Simulation summary

Zn (Fmmm) by DFT (PBE) (remark: doubtful) => Fermi-surface average of v_F 15.38 10⁵ m/s
CoCuAl2 (R3m) by AM05 (remark: doubtful) => Fermi-surface average of v_F 3.080 10⁵ m/s
TaSi (P63/mmc) by DFT (LDA) (remark: doubtful) => Fermi-surface average of v_F 3.855 10⁵ m/s
Au2In (I4/mmm) by DFT (r2SCAN) (remark: doubtful) => Fermi-surface average of v_F 12.01 10⁵ m/s
ordered Ti0.5Zr0.5N (P-6m2) by DFT (PBE) (remark: doubtful) => Fermi-surface average of v_F 4.095 10⁵ m/s
MnNi3 (Pm-3m), -1.6% biaxial strain in the (110) plane by DFT (LDA) => Fermi-surface average of v_F 1.948 10⁵ m/s, spin polarisation in the vicinity of the Fermi level 26.82 %, highest spin magnetic moment among all atomic sites 2.653 μB, elastic strain energy 7.471 meV atom⁻¹, average in-plane normal stress (+ tensile, − compressive) -7.440 GPa; vs experiment: unstrained MnNi3 (Pm-3m): ordered moment = 3.5 μB (for Mn, roughly)
InBP2 (P-6m2) by DFT (r2SCAN) => Fermi-surface average of v_F 2.946 10⁵ m/s
Mg2PdZn (P4/mmm), -0.5% uniaxial strain along [001] by DFT (PBEsol) (remark: doubtful) => Fermi-surface average of v_F 9.809 10⁵ m/s
IrCu3 (Pmm2), on the lattice of IrCo3 by DFT (PBEsol) => Fermi-surface average of v_F 3.726 10⁵ m/s
CuSbTe2 (P-4m2) by PBE+D3(BJ) (remark: doubtful) => Fermi-surface average of v_F 6.115 10⁵ m/s
L10 NiCu, -0.8% biaxial strain in the (001) plane by DFT (PBEsol) => Fermi-surface average of v_F 3.017 10⁵ m/s, elastic strain energy 0.853 meV atom⁻¹, average in-plane normal stress (+ tensile, − compressive) -1.575 GPa
L12 Ni3Ge (Pm-3m), on the lattice of Ni3Si by DFT (r2SCAN) => Fermi-surface average of v_F 1.796 10⁵ m/s, highest spin magnetic moment among all atomic sites 0.033 μB